Crystal  Symmetry  Case  Method  Remark  Volume [Å³ per atom]  measured
Al2Ru  P-3m1  -  GGA-PBE  -  15.1  -
Hf2AuCuSi4  P-4m2  -  GGA-PBEsol  -  15.6  -
InAlO3  R3c, No. 161  -0.75% axial strain in the [1-100] direction  GGA-PBEsol  -  10.2  -
ZnPbO2  P4mm, No. 99  +1% axial strain in the [100] direction  optB88-vdW  -  16.3  -
SiC  Cm, No. 8  -  Tersoff (force field)  doubtful: it relaxed to a cell whose proportions differ from the given one's by over 8%  11.3  SiC (R3m): volume 10.33 Å³/atom (diffraction)
ordered Ba0.5Sr0.5Mg2  P63mc, No. 186  -  PET-OMat-S (machine-learned potential)  -  32.4  -
YScTa2Ga4As4  C222  +2% uniaxial strain along [100]  GGA-PBEsol  -  17.4  -
Sb2S2Te  I4/mmm  at 1 GPa  SevenNet-0 (machine-learned potential)  -  24.9  -
Ti3TaAl8  Imm2, No. 44  biaxially strained by -1% in the (010) plane  GGA-PBEsol  -  15.4  -
ordered MnS0.5Te0.5  R-3m, No. 166  -  GGA-PBEsol  -  18.0  -
Re2Ag  Fmmm, No. 69  -  GGA-PBEsol  -  15.5  -
In2AlAs3  P3m1  -  GGA-PBE  -  27.5  -
SiGe5N8  Pm  -  GGA-PBEsol  -  12.2  -
InTaO2  R-3m  at 10 GPa  PET-OMAD-S (machine-learned potential)  -  13.1  -
beta-AgI  -  -  PET-OMAD-S (machine-learned potential)  -  33.8  volume 34.03 Å³/atom (diffraction)
CSi2  P-3m1, No. 164  +1.5% axial strain in the [11-20] direction  GGA-PBEsol  -  12.9  -
ordered W0.25Mo0.75Te2  P-6m2, No. 187  -3% axial strain in the [11-20] direction  optB86b-vdW  -  24.9  -
MgS  P63mc, No. 186  -  GGA-PBEsol  -  22.5  MgS (Fm-3m): volume 17.61 Å³/atom (diffraction)
ZrSiC2  P63mc  -  r2SCAN meta-GGA  -  13.4  -
ordered ZrGe0.5Si1.5  C2/m, No. 12  -  PET-OMat-S (machine-learned potential)  -  17.2  -
ordered W0.5Mo0.5O3  C2/m, No. 12  -  MACE-MPA-0 (machine-learned potential)  doubtful  14.3  -
SrZrPd2P2  R3m, No. 160  -  PET-OMat-S (machine-learned potential)  -  21.3  -
ordered Ge0.375Si0.625  Amm2, No. 38  biaxially strained by +2% in the (100) plane  GGA-PBE  -  22.3  -
rock-salt TiN  Fm-3m  -  RPBE  -  9.8  volume 9.49 Å³/atom (diffraction)